Calculated properties

Within DFT-PBEsol, CuAu-ordered GaAlN₂ (remark: without LO-TO splitting) is found to have a top zone-centre optical mode of 687 cm^-1.
h-BN (P63/mmc) was studied in DFT-HSE06, where its calculated smallest valence-to-conduction band gap at the same k-point equals 4.812 eV. Measurements on BN (hexagonal layered, P63/mmc) find a smallest direct gap of 6.36 eV (film, 300 K, photocurrent excitation spectroscopy).
Within MS2, CuGaF₄ (copper gallium fluoride) (Cmmm) (remark: doubtful) is found to have a D(E) averaged from about 0.2 eV below to about 0.2 eV above EF of 0.233 states/eV per atom.
Within PET-OMat-S (machine-learned potential), calcite-type VBO3 (R-3c) (+2.4% biaxial strain in the (0001) plane) is found to have an elastic strain energy of 13.07 meV/atom and an average in-plane stress (σxx + σyy)/2 (tensile > 0) of 9.134 GPa.
Within DFT (LDA), Li₂CdSiSe₄ (I4̄) (-1.2% biaxial strain in the (001) plane) is found to have a directionally averaged hole effective mass (harmonic mean) of 1.031 m0.
Within HSE06@PBE, GaAl₃O₆ (gallium aluminum oxide) (R3) is found to have a calculated energy band gap of 6.32 eV. As measured, GaAl3O6 (alloy, R-3c) has a band gap of 7.88 eV (film, XPS energy-loss onset).
Hf₂GeSiO₈ (I4̄m2) was studied in DFT-PBE, where its E_f equals -2.87 eV atom⁻¹.
Mn2PI (R-3m) was studied in DFT-r2SCAN, where its highest spin magnetic moment among all atomic sites equals 4.067 μB.
Within DFT-PBEsol, HfSi₃O₈ (C2) is found to have an electron effective mass m* of 0.62 m0.
tetragonal perovskite barium titanate (+1% uniaxial strain along [001]) was studied in vdW-DF-cx, where its mean atomic volume equals 12.9 Å³/atom. In the lab, unstrained BaTiO3 (P4mm) shows a volume of 12.86 Å³/atom (diffraction).
SbTaCl₈ (Cmmm) (at 2 GPa) was studied in PBE+D3(BJ), where its electron effective mass m* equals 0.52 m0.
Within LAK, Hf3ZrO8 (P2/m) is found to have a directionally averaged hole effective mass (harmonic mean) of 1.954 m0.
Within PET-MAD-S 1.6 (machine-learned potential), TiWSi₄ (titanium tungsten silicide) (F222) is found to have an E_f of -0.39 eV atom⁻¹.
Within DFT-PBEsol, the Cu-Pt compound CuPt₇ (Fm3̄m) is found to have a volumetric mass density of 20.34 g/cm3, a ⟨dNN⟩ of 2.742 Å, an a of 7.757 Å and a mean distance between the copper site and the 12 closest atoms of 2.742 Å. When it is measured, the density is 19.958 g/cm³ (kitagohaite, Ca7Ge type, calculated from X-ray cell) and a = 7.789 Å (kitagohaite, Ca7Ge type, powder XRD).
ZnSnPAs (I212121) was studied in PET-MAD-S 1.6 (machine-learned potential), where its bulk modulus equals 62 GPa.
CaMgH₄ (calcium magnesium hydride) (P2₁/m) (-2.25% biaxial strain in the (010) plane, other dimensions held) was studied in DFT-PBE, where its ⟨dNN⟩ equals 1.991 Å, its shortest Mg–neighbor distance in the first coordination shell equals 1.890 Å and its longest Mg–X distance (X = first-shell neighbor) equals 2.133 Å.